DFT results

[DFT-PBEsol] Fe2PtNi (R-3m): elastic constant C12 = 149.9 GPa, elastic constant C13 = 132.0 GPa, elastic constant C33 = 388.4 GPa, elastic constant C44 = 76.81 GPa, largest spin moment on one atom = 2.730 μB, Poisson's ratio (Hill average) = 0.309
[DFT-PBEsol] ScHfRuCo (P4mm): elastic constant C12 = 114.5 GPa, elastic constant C13 = 88.94 GPa, elastic constant C33 = 284.6 GPa, elastic constant C44 = 63.55 GPa, Poisson's ratio (Hill average) = 0.295, longitudinal speed of sound in a polycrystal = 5.113 km/s
[DFT-PBEsol] CoCu2Al (R3m): elastic constant C12 = 113.1 GPa, elastic constant C13 = 92.08 GPa, elastic constant C33 = 301.0 GPa, elastic constant C44 = 59.32 GPa, largest spin moment on one atom = 1.030 μB, Poisson's ratio (Hill average) = 0.323
[DFT-PBEsol] TaCoNi (I4mm): elastic constant C12 = 258.2 GPa, elastic constant C13 = 167.7 GPa, elastic constant C33 = 383.9 GPa, elastic constant C44 = 85.06 GPa, largest spin moment on one atom = 0.455 μB, Poisson's ratio (Hill average) = 0.389
[DFT-PBEsol] ScZrRuCo (P4mm): elastic constant C12 = 107.4 GPa, elastic constant C13 = 88.89 GPa, elastic constant C33 = 270.3 GPa, elastic constant C44 = 54.28 GPa, Poisson's ratio (Hill average) = 0.307, longitudinal speed of sound in a polycrystal = 5.674 km/s
[DFT-PBEsol] MnFeCoPd (P4mm): elastic constant C12 = 104.4 GPa, elastic constant C13 = 171.2 GPa, elastic constant C33 = 232.0 GPa, elastic constant C44 = 116.0 GPa, largest spin moment on one atom = 2.678 μB, Poisson's ratio (Hill average) = 0.322
[DFT-PBEsol] IrCo2Ni (P-6m2): elastic constant C12 = 195.0 GPa, elastic constant C13 = 140.7 GPa, elastic constant C33 = 436.5 GPa, elastic constant C44 = 106.6 GPa, largest spin moment on one atom = 1.745 μB, Poisson's ratio (Hill average) = 0.288
[DFT-r2SCAN] CoNi3 (R-3m): elastic constant C12 = 149.4 GPa, elastic constant C13 = 112.5 GPa, elastic constant C33 = 422.6 GPa, elastic constant C44 = 85.24 GPa, largest spin moment on one atom = 1.954 μB, Poisson's ratio (Hill average) = 0.291 [experiment: CoNi3 (alloy, Fm-3m): ordered moment 1.9 μB (for Co, neutron diffuse scattering)]
[DFT-PBEsol] TaMnRuGa (F-43m): elastic constant C12 = 188.8 GPa, elastic constant C44 = 129.8 GPa, largest spin moment on one atom = 0.909 μB, Poisson's ratio (Hill average) = 0.308, longitudinal speed of sound in a polycrystal = 5.594 km/s, transverse speed of sound in a polycrystal = 2.949 km/s
[DFT-r2SCAN] Ta3Mo13 (Pm-3m): elastic constant C12 = 154.4 GPa, elastic constant C44 = 96.68 GPa
[DFT-r2SCAN] MnPt2Al (P4/mmm) (remark: not the ground state): elastic constant C12 = 98.60 GPa, elastic constant C13 = 148.7 GPa, elastic constant C33 = 266.5 GPa, elastic constant C44 = 89.85 GPa, largest spin moment on one atom = 4.232 μB, Poisson's ratio (Hill average) = 0.312
[DFT-PBEsol] WCo2Pt (I-4m2): elastic constant C12 = 253.8 GPa, elastic constant C13 = 225.1 GPa, elastic constant C33 = 481.5 GPa, elastic constant C44 = 161.0 GPa, largest spin moment on one atom = 0.964 μB, Poisson's ratio (Hill average) = 0.303
[DFT-PBEsol] MnFeCoNi (P3m1): elastic constant C12 = 199.8 GPa, elastic constant C13 = 140.9 GPa, elastic constant C33 = 485.5 GPa, elastic constant C44 = 116.8 GPa, largest spin moment on one atom = 1.363 μB, Poisson's ratio (Hill average) = 0.284 [experiment: MnFeCoNi (Fm-3m): Poisson's ratio 0.22 (polycrystal)]
[DFT-r2SCAN] BaIrRhCu (R3m): elastic constant C12 = 93.61 GPa, elastic constant C13 = 19.56 GPa, elastic constant C33 = 124.8 GPa, elastic constant C44 = 8.77 GPa, largest spin moment on one atom = 0.523 μB, Poisson's ratio (Hill average) = 0.332
[DFT-PBEsol] TiMnIrZn (F-43m): elastic constant C12 = 174.6 GPa, elastic constant C44 = 123.2 GPa, largest spin moment on one atom = 2.295 μB, Poisson's ratio (Hill average) = 0.334, longitudinal speed of sound in a polycrystal = 5.136 km/s, transverse speed of sound in a polycrystal = 2.562 km/s
[DFT-PBEsol] Ti2CoPd (P4/mmm): elastic constant C12 = 118.0 GPa, elastic constant C13 = 160.8 GPa, elastic constant C33 = 265.2 GPa, elastic constant C44 = 49.51 GPa, largest spin moment on one atom = 0.236 μB, Poisson's ratio (Hill average) = 0.379
[DFT-PBEsol] HfFePtAl (F-43m): elastic constant C12 = 165.1 GPa, elastic constant C44 = 85.18 GPa, largest spin moment on one atom = 1.091 μB, Poisson's ratio (Hill average) = 0.351, longitudinal speed of sound in a polycrystal = 4.663 km/s, transverse speed of sound in a polycrystal = 2.233 km/s
[DFT-PBEsol] Pd2NiAu (R-3m): elastic constant C12 = 159.4 GPa, elastic constant C13 = 140.0 GPa, elastic constant C33 = 301.5 GPa, elastic constant C44 = 54.69 GPa, largest spin moment on one atom = 0.881 μB, Poisson's ratio (Hill average) = 0.362
[DFT-PBEsol] RuRh2Co (R-3m): elastic constant C12 = 171.1 GPa, elastic constant C13 = 139.2 GPa, elastic constant C33 = 545.2 GPa, elastic constant C44 = 143.5 GPa, largest spin moment on one atom = 1.716 μB, Poisson's ratio (Hill average) = 0.252
[DFT-PBEsol] RuNi2Cu (R3m): elastic constant C12 = 185.6 GPa, elastic constant C13 = 133.9 GPa, elastic constant C33 = 399.2 GPa, elastic constant C44 = 90.27 GPa, largest spin moment on one atom = 0.306 μB, Poisson's ratio (Hill average) = 0.317
[DFT-PBEsol] Mo2CoNi (I4/mmm): elastic constant C12 = 252.4 GPa, elastic constant C13 = 203.4 GPa, elastic constant C33 = 394.4 GPa, elastic constant C44 = 173.6 GPa, largest spin moment on one atom = 0.501 μB, Poisson's ratio (Hill average) = 0.305
[DFT-PBEsol] MgNiN (P4/mmm): elastic constant C12 = 67.31 GPa, elastic constant C13 = 74.64 GPa, elastic constant C33 = 596.4 GPa, elastic constant C44 = 48.95 GPa, largest spin moment on one atom = 0.267 μB, Poisson's ratio (Hill average) = 0.276
[DFT-PBEsol] Ir5Co (P-62m) (remark: not the ground state): elastic constant C12 = 204.9 GPa, elastic constant C13 = 243.3 GPa, elastic constant C33 = 584.5 GPa, elastic constant C44 = 101.5 GPa, Poisson's ratio (Hill average) = 0.319, longitudinal speed of sound in a polycrystal = 5.095 km/s
[DFT-PBEsol] CrMn2Co (P4/mmm) (remark: doubtful): elastic constant C12 = 143.1 GPa, elastic constant C13 = 119.5 GPa, elastic constant C33 = 360.2 GPa, elastic constant C44 = 110.1 GPa, largest spin moment on one atom = 2.315 μB, Poisson's ratio (Hill average) = 0.263